Calculated properties

Task: estimate the DFT-PBE result for rock-salt NaF (No. 225).
Answer: calculated band gap 6.02 eV
As measured, it has a band gap of 11.5 eV.

Q: What does DFT-r2SCAN give for CdHgCl2Br2 (No. 6)?
A: The calculated band gap is 2.12 eV.

Q: What does WC give for epsilon-NbN (No. 194) (started as P63/mmc)?
A: The calculated band gap is 0.00 eV.
Experimentally, NbN (δ, cubic, Fm-3m) has a band gap of 0 eV (a metal, no gap).

Task: estimate the rSCAN result for InY2AlN4 (No. 156) (P3m1 order with 40% unlike pairs).
Answer: calculated band gap 1.54 eV

Q: What does DFT-PBE give for a two-dimensional crystal of ordered Sb2Se0.5Te2.5 (+0.5% biaxial strain in its plane)?
A: The calculated band gap is 0.49 eV.

Q: What does revTPSS give for Pt (Fm-3m) (at 3 GPa)?
A: The calculated band gap is 0.00 eV.
Experiment gives Pt (Fm-3m) at ambient pressure a band gap of 0 eV (a metal, no gap).

Task: estimate the HSE06@PBE result for PbIn2ZrO6 (No. 155) (at 4.5 GPa).
Answer: calculated band gap 3.29 eV

Task: estimate the PBE0 result for NaBiS2 (No. 166) (at 1.5 GPa).
Answer: calculated band gap 2.81 eV
Measurements on NaBiS2 (alloy, Fm-3m) find a band gap of 1.4 eV (nanostructure, optical absorption).

Task: estimate the DFT (LDA) result for TlNbO3 (No. 57).
Answer: calculated band gap 2.87 eV

Q: What does GW (G₀W₀@PBE) give for SnSi2Ge3 (No. 119)?
A: The calculated band gap is 0.69 eV.

Q: What does DFT (LDA) give for CrMn5GaGe (No. 38) (remark: doubtful)?
A: The calculated band gap is 0.00 eV.

Q: What does DFT-PBE give for TiMoC (P3m1) (-1.2% biaxial strain in the (10-10) plane)?
A: The calculated band gap is 0.00 eV.

Task: estimate the DFT-PBE result for Be3Ga (P-6m2).
Answer: calculated band gap 0.00 eV

Q: What does DFT-HSE06 give for Hf2ZrGeO8 (Cm)?
A: The calculated band gap is 4.06 eV.

Q: What does SCAN give for Sn2ScTaO6 (No. 123)?
A: The calculated band gap is 1.86 eV.

Q: What does DFT-PBEsol give for shandite-type Rh3Pb2Se2 (at 2 GPa)?
A: The calculated band gap is 0.00 eV.